DFT results

We ran r2SCAN+D3(BJ) on cubic CdSe (Fm-3m) and found that its volume is 22.6 Å³/atom. In the lab, CdSe (P63mc) shows a volume of 28.05 Å³/atom (diffraction).

When In2SbAlAs4 (R3m) is calculated with PET-OMAD-S (machine-learned potential), the volume is 27.9 Å³/atom.

We ran r2SCAN+D3(BJ) on CrB-type VB (biaxial ε$_{∥}$ = -1.2%, (100) plane) and found that its volume is 8.7 Å³/atom. In the lab, unstrained VB (Cmcm) shows a volume of 9.16 Å³/atom (295 K, diffraction).

When CsNa2InCl6 (R3) is calculated with r²SCAN, the volume is 28.7 Å³/atom.

When SrAl2Se4 (I422) is calculated with r²SCAN, the volume is 27.1 Å³/atom.

When rhombohedral FrBiF$_{6}$ (R-3) is calculated with r2SCAN+SOC, the volume is 19.6 Å³/atom.

We ran rSCAN on zinc-blende GaP (F-43m) and found that its volume is 20.5 Å³/atom. Experiment gives GaP (F-43m) a volume of 20.24 Å³/atom (diffraction).

We ran BEEF-vdW on full-Heusler TiFe2Ge (Fm-3m) and found that its volume is 12.1 Å³/atom.

We ran MACE-MPA-0 (machine-learned potential) on cubic Zr$_{3}$InN (Pm-3m) and found that its volume is 18.4 Å³/atom.

We ran r²SCAN on rhombohedral PdAgC$_{2}$ (R-3m) and found that its volume is 12.7 Å³/atom.

We ran PET-OMat-S (machine-learned potential) on rhombohedral Ta$_{2}$InC (R3m) and found that its volume is 15.8 Å³/atom.

When LuSeCl (F-43m) is calculated with r²SCAN, the volume is 24.6 Å³/atom.

We ran HSE12s on trigonal Au$_{2}$ZnGa$_{2}$ (P-3m1) and found that its volume is 18.0 Å³/atom.

When SnSi6C (P3m1) (at 5 GPa) is calculated with r²SCAN, the volume is 18.3 Å³/atom.

When rhombohedral Ti$_{3}$WC$_{3}$N (R3m) is calculated with PBEsol, the volume is 9.8 Å³/atom.

We ran r²SCAN on MnRhSb (F-43m) and found that its volume is 18.9 Å³/atom. In the lab, it shows a volume of 19.34 Å³/atom (diffraction).

We ran LDA on AgSbO3 (C2/m) and found that its volume is 13.4 Å³/atom. When AgSbO3 (Fd-3m) is measured, the volume is 13.44 Å³/atom (298 K, diffraction).

When rhombohedral BaRhZn$_{2}$ (R-3m) is calculated with HSE06, the volume is 23.9 Å³/atom.

When monoclinic Cu$_{2}$Ga$_{2}$SeTe$_{3}$ (C2) is calculated with PBEsol, the volume is 25.4 Å³/atom.

We ran PBEsol on monoclinic AgSb (P2$_{1}$/m) and found that its volume is 21.5 Å³/atom.

We ran LDA on monoclinic In$_{3}$SeS (P2/m) and found that its volume is 24.2 Å³/atom.

We ran GFN1-xTB (tight binding) on trigonal In$_{2}$AlP$_{2}$As (P3m1) (biaxial ε$_{∥}$ = -1.5%, (0001) plane) and found that its volume is 24.1 Å³/atom.

We ran r²SCAN on tetragonal MgAg$_{2}$SnS$_{4}$ (P-42m) and found that its volume is 23.9 Å³/atom.

When tetragonal Ti$_{5}$TaAu$_{2}$ (P-4m2) is calculated with HSE06, the volume is 16.6 Å³/atom.

When monoclinic HfBr$_{4}$ (P2/c) is calculated with rVV10, the volume is 31.9 Å³/atom.

When In4NPAs2 (R3m) (+2% uniaxial strain along [1-100]) is calculated with HSE06, the volume is 24.5 Å³/atom.

We ran r²SCAN on hexagonal MnB$_{2}$ (P6$_{3}$/mmc) and found that its volume is 7.9 Å³/atom. Measurements on MnB2 (P6/mmm) find a volume of 7.92 Å³/atom (diffraction).

We ran HSEsol+SOC on monoclinic BaTiP$_{2}$ (C2/m) and found that its volume is 21.9 Å³/atom.

We ran r2SCAN+D3(BJ)-ATM on ZnHg4SSeTe3 (Cm) and found that its volume is 30.1 Å³/atom.

We ran rVV10 on 1T-NbSe2 (P-3m1) and found that its volume is 22.7 Å³/atom. Experiment gives NbSe2 (P-6m2) a volume of 22.24 Å³/atom (diffraction).

When rhombohedral Cr$_{3}$N$_{2}$ (R-3m) is calculated with MACE-MPA-0 (machine-learned potential), the volume is 8.9 Å³/atom.

We ran PET-OMAD-S (machine-learned potential) on TiCu2Al (Fm-3m) (+2% biaxial strain in the (110) plane) and found that its volume is 13.5 Å³/atom. Experimentally, unstrained TiCu2Al (Fm-3m) has a volume of 13.66 Å³/atom (diffraction).